First-principles data

With r2SCAN+rVV10, we obtain for C-type Lu2O3 an atomic volume of 13.8 Å3/atom. Measurements on it find a volume of 14.04 Å³/atom (diffraction).

With vdW-DF2, we obtain for BiAgP2S6 [P-1] a lattice constant a of 6.711 Å, a lattice parameter b of 7.491 Å, a unit-cell parameter c of 9.993 Å, a unit-cell parameter α of 92.48 deg, a lattice angle β of 90.97 deg and a unit cell angle ∠(a, b) of 95.42 deg. Measurements on it find a = 6.383, b = 7.144, c = 9.537 Å (single crystal, 298 K, single-crystal X-ray diffraction, on the paper's own axes).

With BEEF-vdW, we obtain for chalcopyrite CuAlS2 [I-42d] a calculated E_g^dir of 1.81 eV. Experiment gives it a band gap of 3.49 eV (chalcopyrite).

Calculations on Y3Sc2Al3O12 [Ia-3d] with hybrid DFT (HSE06) yield a calculated E_g^dir of 6.13 eV. Measurements on it find a band gap of 6.0 eV (garnet, 298 K).

With LAK, we obtain for β-brass (ZnCu) a heat of formation of -0.10 eV/atom. When it is measured, the formation enthalpy is -23.45 kJ/mol (β′, 298 K).

With DFT (r2SCAN), we obtain for lakargiite (ZrCaO3) a heat of formation of -3.60 eV/atom. Experiment gives it a formation enthalpy of -1776 kJ/mol (powder, 298.15 K, hydrofluoric acid solution calorimetry).

With PBE+U, we obtain for α-W2ZrO8 an atomic volume of 18.2 Å3/atom. Experimentally, it has a volume of 17.44 Å³/atom (diffraction).

With LAK, we obtain for C15 V2Zr a spin magnetic moment of V of 1.53 μ_B.

Calculations on ulexite (NaCaB5O6(OH)6·5H2O) with DFT (r2SCAN) yield an atomisation energy per atom of 4.72 eV/atom.

Calculations on Ca4LaO10B3 [Cm] with RPBE yield a lattice constant a of 8.300 Å, a lattice parameter b of 16.426 Å, a unit-cell parameter c of 3.700 Å and a lattice angle β of 101.56 deg. In the lab, it shows a = 8.168, b = 16.081, c = 3.63 Å (X-ray diffraction, on the paper's own axes).

Calculations on In3CuK2Se6 [C2/c] (structure relaxed with r2SCAN+rVV10) with hybrid DFT (HSE06) yield a calculated E_g of 1.84 eV.

Calculations on zinc-blende ZnS [F-43m] with HSEsol (remark: without LO-TO splitting) yield a highest Γ-point phonon frequency of 284 cm⁻¹. Experiment gives ZnS (F-43m) a highest zone-centre phonon of 277.5 cm⁻¹ (16 K, Raman scattering).